- CoAlGe (space group P4/nmm, no. 129): r2SCAN+rVV10 electronic density of states near the Fermi level (within about 0.4 eV) 0.356 states/eV per atom, electron spin polarization in an energy window around E_F 20.21 %, largest atomic spin magnetic moment 0.649 μ_B
- ScNbSn (space group P4/nmm, no. 129): r2SCAN+D3(BJ) atomic volume 21 Å³ per atom
- 1T-hafnium diselenide (space group P-3m1, no. 164), +1.6% uniaxial strain along [1-100], other dimensions held: vdW-DF3-opt1 (remark: without LO-TO splitting) highest-frequency Γ mode without LO–TO splitting 212 1/cm
- BaPdAlSi2 (space group I-4m2, no. 119): BEEF-vdW atomic volume 20 Å³ per atom
- TiHfC2 (space group R-3m, no. 166): LDA electronic density of states near the Fermi level (within about 0.2 eV) 0.149 states/eV per atom, ħω_p (directional average) 3.517 eV, ħω_p,ab 3.450 eV, Drude plasma frequency for light polarized along c 3.647 eV, orientation-averaged ρλ product 25.98 10⁻¹⁶ Ω m², product of resistivity and electron mean free path in the ab plane 27.68 10⁻¹⁶ Ω m²
- MoPt2-type VNi2: r2SCAN computed band gap 0.0 eV
- Cd2Zn2Se3Te (space group Pm, no. 6), +4.5% shear strain between [001] and [010]: PBEsol (remark: without LO-TO splitting) highest-frequency Γ mode without LO–TO splitting 209 1/cm
- Sr2MgN6C6O6 (space group R-3): r2SCAN+D3(BJ)-ATM atomic volume 10 Å³ per atom
- Ba2ZnO3 (space group Immm, no. 71): vdW-DF-cx atomic volume 17 Å³ per atom; vs experiment: Ba2ZnO3 (C2/c): volume 17.36 Å³/atom (diffraction)
- PdAgO2 (space group Pmmm, no. 47), -1% biaxial strain in the (001) plane: BEEF-vdW lowest zone-center optical phonon frequency (negative if imaginary) 102.8 1/cm
- LaCoNiP2 (space group I-4m2, no. 119): HSE12 (remark: doubtful: it relaxed to a cell whose proportions differ from the given one's by over 8%) electronic density of states near the Fermi level (within about 0.2 eV) 0.290 states/eV per atom, electron spin polarization in an energy window around E_F -0.57 %, largest atomic spin magnetic moment 1.861 μ_B
- rhombohedral antimony (space group R-3m, no. 166), -1% biaxial strain in the (11-20) plane: r2SCAN lowest zone-center optical phonon frequency (negative if imaginary) 107.2 1/cm